DFT results

PET-OMAD-S (machine-learned potential) predicts that monoclinic AlGa₃P₂NAs in Pm has a transverse speed of sound in a polycrystal of 3.256 km/s and an elastic Debye temperature of 409.9 K.
BEEF-vdW gives a thin film exposing the (112̄0) face of silver indium diselenide (AgInSe₂) (thickness t ≈ 9 Å (ordered-cell indices), Te substitution at the outermost Se sites) a calculated smallest direct gap of 0.714 eV.
PET-OMAD-S (machine-learned potential) gives monoclinic Mo₃WP₆SbAs in Cm a shear modulus (Hill average) of 99.14 GPa, a Young's modulus (Hill average) of 248.6 GPa, a highest zone-centre vibration of the computed cell of 466.0 cm⁻¹, an energy of mixing from WMo3P6As2 and WMo3P6Sb2 in the Cm structure of 1.097 meV/atom, a Poisson's ratio (Hill average) of 0.254 and a longitudinal speed of sound in a polycrystal of 6.270 km/s.
DFT-r2SCAN gives a (101̄0)-oriented hexagonal Ga₄In₃Ge₂ surface in P6̄2m (6.3 Å thick layer) a calculated band gap of 0.0 eV.
DFT-r2SCAN predicts that KLiTe in P4/nmm has a volume of 30 Å³ per atom. Experiment gives it a volume of 30.12 Å³/atom (diffraction).
MACE-MPA-0 (machine-learned potential) predicts that Ag substituting for Si in Fe5B2Si in I4/mcm (1 in 4) has a substitution energy of 3.9 eV.
DFT-HSE06 predicts that the (001) surface of Ca2MgO3 in Immm (4.9 Å film) has an electron affinity of 1.3 eV.
DFT-r2SCAN gives rhombohedral Ga₄InP₂Sb₃ in R3m a density of states within about 0.4 eV of the Fermi level of 0.037 states/eV per atom.
DFT-PBEsol predicts that a neutral Na monovacancy (6-fold site) in trigonal BiNa₂Cs in P3̄m1 (32-atom supercell) has a density of states within about 0.4 eV of the Fermi level of 0.671 states/eV per atom.
DFT-HSE06 gives a Sc-on-Cd substitution in stannite-type CdCu₂GeTe₄ (1 of 4 replaced) (remark: doubtful) a net spin moment of the cell of 0.500 μB and a largest spin moment on one atom of 0.146 μB.
DFT-r2SCAN gives orthorhombic Pd₂RbCs₃H₄ in Amm2 an electron effective mass of 0.42 electron masses.
DFT-r2SCAN gives the (11-20) surface of ScAuGa in P63/mmc (6.6 Å film) a work function of 4.5 eV.
DFT-HSE06 gives a (100)-oriented orthorhombic GaY₂Si₂ surface in Immm (6.0 Å thick layer) (remark: doubtful: it includes the strain energy of another functional's geometry) a surface energy of 1.4 J/m².
DFT-PBEsol predicts that a (112̄0)-oriented rhombohedral TiZrAs₂ surface in R3m (3.7 Å thick layer) has a surface energy of 1.4 J/m².
PBEsol+D3 predicts that BaSe2O5 in C2/c (remark: doubtful) has an electron effective mass of 1.27 electron masses.
MACE-MPA-0 (machine-learned potential) gives a Ga-on-Sn substitution (site 1 of 2) in monoclinic Sn₂GeSi₁₁ in Cm (1 of 6 replaced) a substitution energy of -0.3 eV.
DFT-r2SCAN gives a neutral As monovacancy (site 2 of 2) in orthorhombic Ga₃NAs₂ in C222₁ (24-atom supercell) a calculated gap between filled and empty levels of 0.000 eV.
BEEF-vdW predicts that a thin film exposing the (101̄1) face of Co₆V₇ (~8 Å thick, outermost Co replaced by Fe) (remark: doubtful: the cells may differ in a second way, such as a distortion that only some of them made, so their differences needn't come from the stated change) has a density of states within about 0.2 eV of the Fermi level of 1.388 states/eV per atom, a spin polarisation near the Fermi level of -5.14 % and a largest spin moment on one atom of 2.046 μB.
rev-vdW-DF2 predicts that a 2D form of orthorhombic Sb₃AsS₆ in Pmc2₁ (2-layer stack) (remark: doubtful) has an ionization energy of 5.9 eV.
DFT-PBEsol gives the (010) surface of Ca2CrNbO6 in P21/c (8.2 Å film) (remark: not the ground state) a surface energy of 1.4 J/m².
MACE-MPA-0 (machine-learned potential) gives a Pb-on-In substitution in tetragonal InHgCl in I4/mmm (1 of 10 replaced) (remark: doubtful: it includes the strain energy of another functional's geometry) a substitution energy of 0.2 eV.
v2-sregTM predicts that trigonal In₆AuSr₂ in P3̄m1 has a density of states within about 0.4 eV of the Fermi level of 0.518 states/eV per atom.
MVS predicts that orthorhombic Al₃MoSc₄ in Fmmm has a calculated band gap of 0.0 eV.
DFT-PBEsol gives monoclinic Cr₅V₃C₄O₄ in Cm (remark: doubtful) a mean distance from V to its 6 nearest neighbours of 2.071 Å.